{"compound": "Ba2ZrSnO6", "space_group": "P4/mmm", "system": "uniaxial [001] strain of -3%", "method": "rigid-ion Morse (force field)", "volume per atom [A^3/atom]": 14.2}
{"compound": "In2Ga3AlN6", "space_group": "Cm", "system": "+1.5% biaxial strain in the (100) plane", "method": "MACE-MPA-0 (machine-learned potential)", "volume per atom [A^3/atom]": 13.1}
{"compound": "cubic BaTiO3", "system": "(111) biaxial strain, ε = +2.4%", "method": "rSCAN", "volume per atom [A^3/atom]": 13.3, "observed": "unstrained BaTiO3 (Pm-3m): volume = 12.89 Å³/atom (diffraction)"}
{"compound": "K2HfWF12", "space_group": "Cmmm", "method": "PET-MAD-S 1.6 (machine-learned potential)", "volume per atom [A^3/atom]": 17.5}
{"compound": "ScGa2AlN4", "space_group": "Pm", "method": "PET-OMAD-S (machine-learned potential)", "volume per atom [A^3/atom]": 11.8}
{"compound": "LiYVO4", "space_group": "P4/nmm", "method": "PBE+U", "volume per atom [A^3/atom]": 11.9}
{"compound": "HfNbN2", "space_group": "Cm", "method": "PET-OMAD-S (machine-learned potential)", "volume per atom [A^3/atom]": 11.0}
{"compound": "TaSnS8", "space_group": "P422", "method": "DFT (PBE)", "volume per atom [A^3/atom]": 22.4}
{"compound": "GaAl2Sb2As", "space_group": "Imm2", "system": "(001) biaxial strain, ε = +1.5%", "method": "CHGNet 0.3.0 (machine-learned potential)", "volume per atom [A^3/atom]": 27.8}
{"compound": "Ni3Te2", "space_group": "P21/m", "system": "(001) biaxial strain, ε = +1%", "method": "revPBE", "volume per atom [A^3/atom]": 18.1, "observed": "unstrained Ni3Te2 (P21/m): volume = 17.41 Å³/atom (diffraction)"}
{"compound": "Li2BC2", "space_group": "I4/mmm", "method": "r2SCAN+SOC", "volume per atom [A^3/atom]": 9.8}
{"compound": "ordered CuTe0.5Se0.5", "space_group": "P-6m2", "method": "revPBE", "volume per atom [A^3/atom]": 20.1}
{"compound": "ordered Hf0.5Zr0.5O2", "space_group": "P21", "system": "(001) biaxial strain, ε = -1.2%", "method": "DFT (PBEsol)", "volume per atom [A^3/atom]": 11.3}
{"compound": "TlYGe2N4", "space_group": "I-4", "method": "DFT (PBEsol)", "volume per atom [A^3/atom]": 14.3}
{"compound": "theta-Al2O3", "space_group": "C2/m", "method": "AM05", "volume per atom [A^3/atom]": 9.5, "observed": "volume = 9.37 Å³/atom (diffraction)"}
{"compound": "ZnCdTe2", "space_group": "P-4m2", "system": "+2.4% biaxial strain in the (001) plane", "method": "DFT (PBE)", "volume per atom [A^3/atom]": 33.6}
{"compound": "SnGe2Se3", "space_group": "P-3m1", "system": "+0.5% biaxial strain in the (0001) plane", "method": "MACE-MPA-0 (machine-learned potential)", "volume per atom [A^3/atom]": 24.3}
{"compound": "Mg2CoBiO6", "space_group": "Cmcm", "method": "PBE+U", "volume per atom [A^3/atom]": 13.2}
{"compound": "ordered Sc0.375Al0.625N", "space_group": "Pm", "method": "DFT (r2SCAN)", "volume per atom [A^3/atom]": 11.8}
{"compound": "Li2BaI4", "space_group": "P-42m", "method": "DFT (PBE)", "volume per atom [A^3/atom]": 47.0}
{"compound": "alpha-quartz SiO2", "space_group": "P3121", "system": "(0001) biaxial strain, ε = -1%", "method": "DFT (PBE)", "volume per atom [A^3/atom]": 13.2, "observed": "unstrained SiO2 (P3221): volume = 12.55 Å³/atom (diffraction)"}
{"compound": "ordered Cd0.5Hg0.25Zn0.25S", "space_group": "P3m1", "system": "P3m1-ordered, unlike-pair fraction 10%", "method": "DFT (PBEsol)", "volume per atom [A^3/atom]": 23.6}
{"compound": "TiPt2PdSi4", "space_group": "Pm", "system": "(001) biaxial strain, ε = -4.5%", "method": "DFT-LDA", "volume per atom [A^3/atom]": 14.1}
{"compound": "CrTaC2", "space_group": "R-3m", "system": "spin-polarized, FM", "method": "DFT (PBEsol)", "volume per atom [A^3/atom]": 9.8}